Calculated properties

Experiment gives bulk MgTe (β, wurtzite, P63mc) a band gap of 3.49 eV (direct). We ran HSE06@PBE on the (11-20) wurtzite MgTe surface (11.5 Å film) and found that its calculated band gap is 3.34 eV.

When the (11-20) ordered AlP0.6As0.4 surface (R3m, No. 160) (5.9 Å film) is calculated with GGA-PBEsol, the ionization potential is 5.49 eV.

When Sn2TiKO6 (Amm2, No. 38) is calculated with DFT-LDA, the density of states within about 0.4 eV of the Fermi level is 0.179 states/eV per atom.

When a (110) film of PdNi (about 9 Å thick ({100} on the underlying cubic axes), with Pt for the outermost Pd) is calculated with GGA-PBEsol, the calculated band gap is 0.00 eV.

In experiments on HfO2 (phase not stated), the electron affinity is 2.5 eV. We ran GGA-PBE on the (001) surface of rutile HfO2 (P42/mnm) (6.4 Å film) and found that its electron affinity is 2.26 eV.

Experiment gives AlGaO3 (alloy, R-3c) a band gap of 6.45 eV (film, XPS energy-loss onset). We ran HSE06@PBE on the (0001) AlGaO3 surface (R-3, No. 148) (13.3 Å film) and found that its calculated smallest direct gap is 5.566 eV.

When ZnN2H4Se (P21) is calculated with GGA-PBEsol, the lattice constant a is 3.872 Å, the lattice constant b is 6.386 Å and the lattice constant c is 7.202 Å.

When a neutral phosphorus vacancy defect (v(P)) (next to 3 Al and 1 Ga) in ordered Ga0.5Al0.5P (P3m1, No. 156) (36-atom cell) is calculated with GGA-PBEsol (remark: doubtful), the net spin moment of the cell is 0.250 μB and the largest spin moment on one atom is 0.029 μB.

When Ru2Cr2N (P4/mmm, No. 123) is calculated with MACE-MPA-0 (machine-learned potential), the volume is 11.3 Å³ per atom.

We ran r²SCAN on HfZr2TiS4O4 (C2) (remark: doubtful) and found that its mean electron mass is 0.61 electron masses.

When the (11-20) VScNO surface (R3m, No. 160) (4.5 Å film) is calculated with GGA-PBEsol (remark: doubtful), the mean distance to the nearest neighbour is 1.975 Å, the distance between the film's outermost nuclei is 3.111 Å and the shortest distance between two atoms is 1.828 Å.

We ran LDA (VWN) on Bi substituting for V in rutile VO2 (P42/mnm) (under +2.4% of biaxial strain in the (001) plane, 25% Bi) and found that its density of states within about 0.4 eV of the Fermi level is 0.480 states/eV per atom, its spin polarisation near the Fermi level is 69.20 %, its net spin moment of the cell is 1.955 μB and its largest spin moment on one atom is 0.730 μB.

When NbTiCN (P4/mmm, No. 123) is calculated with PET-MAD-S 1.6 (machine-learned potential) (remark: without LO-TO splitting), the top optical phonon is 541 cm⁻¹.

We ran GGA-PBE on Ti3CN2 (C2/c, No. 15) and found that its density of states within about 0.4 eV of the Fermi level is 0.334 states/eV per atom.

We ran DFT-LDA on InSbTe3 (R3m, No. 160) and found that its volume is 30.4 Å³ per atom.

We ran PET-OMAD-S (machine-learned potential) on a 2D form of ordered Hf0.5Ti0.5Se2 (C2/m, No. 12) (1 layer) (remark: doubtful: it includes the strain energy of another functional's geometry) and found that its energy of formation is -1.20 eV per atom.

We ran MACE-MPA-0 (machine-learned potential) on TiTaC2 (R-3m) and found that its energy of formation is -0.80 eV per atom.

When Ga4InP3As2 (R3m, No. 160) is calculated with GGA-PBEsol, the volume is 22.1 Å³ per atom.

We ran GGA-PBE on KNaAu2 (P4/mmm) and found that its volume is 26.9 Å³ per atom.

We ran SevenNet-0 (machine-learned potential) on Mg3Li2Au (P-3m1) and found that its volume is 18.4 Å³ per atom.

We ran r2SCAN+D3(BJ)-ATM on the (100) Ga2InAs3 surface (Imm2, No. 44) (6.1 Å film) and found that its calculated band gap is 0.60 eV.

As measured, PbF2 (Fm-3m) has a formation enthalpy of -676.13 kJ/mol (beta). When β-PbF2 is calculated with DFT-LDA (remark: doubtful: it includes the strain energy of another functional's geometry), the energy of formation is -2.48 eV per atom.

Experimentally, SiO2 (amorphous) has a mean surface energy of 0.259 J/m² (296 K, heat of solution). When the (001) alpha-cristobalite SiO2 surface (P4_12_12, No. 92) (6.9 Å film) is calculated with DFT-LDA, the surface energy is 2.27 J/m².

We ran HSE06@PBE on ordered In0.5Ga0.5Se (Pm, No. 6) and found that its calculated smallest direct gap is 1.125 eV.